Calculated properties

With DFT-PBEsol, we obtain for cubic V8C7 (P4_332, no. 212) an average volume per atom of 9.3 Å^3/atom. Calculations on Bi3Se4 (R-3m) with r²SCAN+D4 yield an average volume per atom of 29.4 Å^3/atom. In experiments on it, the volume is 29.67 Å³/atom (diffraction). Calculations on V11Ga8AlC4 (C2) (no spin) with DFT-r2SCAN yield an average volume per atom of 12.1 Å^3/atom. With DFT-r2SCAN, we obtain for BaMnS2 (Pnma) an average volume per atom of 25.4 Å^3/atom. With DFT-r2SCAN, we obtain for hexagonal TaVGeC (P6_3mc, no. 186) an average volume per atom of 13.0 Å^3/atom. Calculations on V2CP MAX phase with DFT-r2SCAN yield an average volume per atom of 11.0 Å^3/atom. Calculations on monoclinic ZrTe3 (P2_1/m, no. 11) with rev-vdW-DF2 yield an average volume per atom of 29.1 Å^3/atom. Experiment gives ZrTe3 (P21/m) a volume of 28.95 Å³/atom (293 K, diffraction). With DFT-r2SCAN, we obtain for monoclinic LiHoW2O8 (P2/c, no. 13) an average volume per atom of 12.1 Å^3/atom. With DFT-r2SCAN, we obtain for monoclinic Lu5Te7 (C2/m, no. 12) an average volume per atom of 30.5 Å^3/atom. With optB86b-vdW, we obtain for ZrGe7F32 (I-43m) an average volume per atom of 15.7 Å^3/atom. With r²SCANh, we obtain for Mg18Hg17AlS36 (C2) an average volume per atom of 24.1 Å^3/atom. Calculations on monoclinic MgGaF5 (C2/c, no. 15) with DFT-r2SCAN yield an average volume per atom of 11.8 Å^3/atom. Calculations on tetragonal CaPd2Si2 (I4/mmm, no. 139) with DFT-r2SCAN yield an average volume per atom of 17.4 Å^3/atom. With r²SCAN+rVV10, we obtain for trigonal Zr9Te17 (P3m1, no. 156) (without spin polarization) an average volume per atom of 32.3 Å^3/atom. Calculations on rhombohedral FePt7N16 (R-3, no. 148) with DFT-r2SCAN yield an average volume per atom of 9.2 Å^3/atom. Calculations on Mn6Zn2CN (P4/mmm) with DFT-r2SCAN yield an average volume per atom of 12.5 Å^3/atom. Calculations on SrPrCuSe3 (Pnma) with r²SCAN+rVV10 yield an average volume per atom of 25.6 Å^3/atom. Calculations on Sc2Os5B4 (Pbam) with DFT-r2SCAN yield an average volume per atom of 11.8 Å^3/atom. Calculations on orthorhombic AgIn5S8 (Pmma, no. 51) with DFT-r2SCAN yield an average volume per atom of 23.1 Å^3/atom. Calculations on InSbTe2 (R3m) with r²SCAN+rVV10 yield an average volume per atom of 32.7 Å^3/atom. With r²SCAN+U, we obtain for Cu3Mo2O9 (Pnma) an average volume per atom of 13.9 Å^3/atom. In the lab, it shows a volume of 13.74 Å³/atom (diffraction). With DFT-r2SCAN, we obtain for monoclinic Na3GdI6 (C2, no. 5) an average volume per atom of 39.6 Å^3/atom. Calculations on monoclinic Cd2ScSbO6 (P2_1/c, no. 14) with DFT-r2SCAN yield an average volume per atom of 11.9 Å^3/atom. With r²SCAN+rVV10, we obtain for monoclinic Bi4In16OTe12 (Pm, no. 6) (without spin polarization) an average volume per atom of 29.2 Å^3/atom.